Calculated properties

When InTe (I4/mcm) is measured, the formation enthalpy is -71.2 kJ/mol (298.15 K, direct synthesis in a calorimetric bomb). Calculations on InTe (C2/m) with GGA-PBEsol yield an enthalpy of formation of -0.27 eV per atom.